When AsSb (C2/m) is calculated with hybrid DFT (HSE06), the calculated band gap is 0.00 eV. When AsSb (R3m) is measured, the band gap is 0 eV (metallic, no gap). When Co<sub>3</sub>Pt<sub>2</sub>Pd<sub>5</sub> (#123) is calculated with DFT (PBEsol), the net magnetic moment is 0.79 μB/atom. When HfNbF<sub>6</sub> (#225) is calculated with WC (remark: doubtful: a missing or small moment may come from starting with too little spin, or none), the density of states within about 0.2 eV of the Fermi level is 1.197 states/eV per atom, the shear modulus (Hill average) is 27.26 GPa, the Young's modulus (Hill average) is 75.10 GPa, the elastic constant C11 is 276.2 GPa, the elastic constant C12 is 15.29 GPa and the elastic constant C44 is 1.04 GPa. We ran r2SCAN+D3(BJ) on W2ReS3Se3 (Cm) and found that its mean distance from the W site to its 6 nearest neighbours is 2.458 Å. We ran rVV10 on ordered MoS<sub>0.5</sub>Se<sub>0.5</sub>Te (#156) and found that its formation energy is -0.44 eV/atom. When Fe3PtNi2 (P3m1) is calculated with HISS, the net magnetic moment is 1.84 μB/atom. When Fe<sub>2</sub>Pd<sub>3</sub>Pt<sub>3</sub> (#69) is calculated with HISS, the calculated band gap is 0.00 eV. When Ge<sub>2</sub>N<sub>2</sub>O (#36) (+1.5% uniaxial strain along [100], other dimensions held) is calculated with DFT (PBEsol), the energy relative to the unstrained cell is 1.288 meV/atom and the uniaxial stress, positive in tension is 2.430 GPa. When GeSc<sub>2</sub>S<sub>2</sub>Te<sub>2</sub> (#44) (+1.5% uniaxial strain along [010]) is calculated with r2SCAN+rVV10, the energy relative to the unstrained cell is 2.408 meV/atom and the uniaxial stress, positive in tension is 2.012 GPa. When RhN2 (Pnnm) (+1.6% uniaxial strain along [010], other dimensions held) is calculated with DFT (r2SCAN) (remark: doubtful), the energy relative to the unstrained cell is 4.212 meV/atom. We ran DFT (r2SCAN) on TiGeSe (#129) and found that its volume is 17.1 Å³/atom. We ran HSE06+D3(BJ) on KSbCl<sub>4</sub> (#12) and found that its volume is 28.7 Å³/atom. When LiSmS<sub>2</sub> (#166) is calculated with hybrid DFT (HSE06), the calculated band gap is 0.00 eV. We ran rev-vdW-DF2 on face-centered cubic Ar and found that its Poisson's ratio (Hill average) is 0.277. Experiment gives it a Poisson's ratio of 0.25 (solid, 0 K, sonic). When Nb<sub>10</sub>Sn<sub>7</sub> (#162) is calculated with DFT (PBEsol), the elastic constant C33 is 250.8 GPa, the elastic constant C44 is 53.20 GPa, the Poisson's ratio (Hill average) is 0.327, the longitudinal speed of sound in a polycrystal is 5.194 km/s, the transverse speed of sound in a polycrystal is 2.635 km/s and the elastic Debye temperature is 328.5 K. We ran DFT (PBEsol) on SnTe2 (Pa-3) (+3% biaxial strain in the (111) plane) (remark: doubtful) and found that its density of states within about 0.4 eV of the Fermi level is 0.528 states/eV per atom. We ran SevenNet-l3i5 (machine-learned potential) on Hf<sub>2</sub>Ge (#140) (-0.8% biaxial strain in the (110) plane) and found that its energy relative to the unstrained cell is 2.001 meV/atom and its mean in-plane stress, positive in tension is -2.094 GPa. We ran DFT (r2SCAN) on TiV15 (Pm-3m) and found that its density is 6.249 g/cm³, its mean distance to the nearest neighbour is 2.574 Å, its lattice constant a is 5.998 Å and its mean distance from the V site to its 8 nearest neighbours is 2.594 Å. We ran DFT (PBEsol) on BaTiSe<sub>3</sub> (#156) (remark: without LO-TO splitting) and found that its highest zone-center phonon frequency is 295 cm-1. We ran DFT (PBEsol) on Pb<sub>2</sub>SnCdTe<sub>4</sub> (#12) and found that its formation energy is -0.32 eV/atom. When MgRuCo<sub>2</sub>C (#123) (+3% biaxial strain in the (001) plane, other dimensions held) is calculated with DFT (PBEsol), the energy relative to the unstrained cell is 28.68 meV/atom and the mean in-plane stress, positive in tension is 12.77 GPa. We ran MS0 on Ti<sub>2</sub>Cu<sub>2</sub>Co<sub>2</sub>ZnAl (#115) and found that its density of states within about 0.2 eV of the Fermi level is 0.852 states/eV per atom. When Ta<sub>2</sub>NbW<sub>2</sub>V<sub>4</sub> (#12) is calculated with PET-OMAD-S (machine-learned potential), the bulk modulus is 191 GPa. We ran hybrid DFT (HSE06) on Fe<sub>3</sub>CoSi<sub>4</sub> (#146) (+2.4% biaxial strain in the (0001) plane) and found that its calculated band gap is 0.00 eV. When Sr<sub>2</sub>MoO<sub>5</sub> (#5) is calculated with hybrid DFT (HSE06), the formation energy is -2.62 eV/atom. We ran rev-vdW-DF2 on TaMo<sub>4</sub>Se<sub>10</sub> (#1) (at 4.5 GPa) and found that its calculated band gap is 0.00 eV. We ran rVV10 on C<sub>4</sub>H<sub>8</sub>N<sub>10</sub>O<sub>8</sub> (#2) (at 2 GPa) and found that its lowest optical phonon at the zone centre (negative if imaginary) is 57.32 cm⁻¹. We ran vdW-DF2 on Ti<sub>3</sub>ZrO (#221) and found that its formation energy is -1.13 eV/atom. We ran r2SCAN+D3(BJ) on ordered Zr<sub>0.5</sub>Ti<sub>0.5</sub>S<sub>1.5</sub>Se<sub>0.5</sub> (#8) and found that its formation energy is -1.63 eV/atom. When PdCu<sub>5</sub>P (#123) is calculated with DFT (PBEsol), the calculated band gap is 0.00 eV. When Sr2CoWO6 (I4/m) is calculated with DFT-LDA, the net magnetic moment is 0.30 μB/atom. When NiAg (Pmma) (no spin) is calculated with hybrid DFT (HSE06), the density of states within about 0.4 eV of the Fermi level is 0.537 states/eV per atom.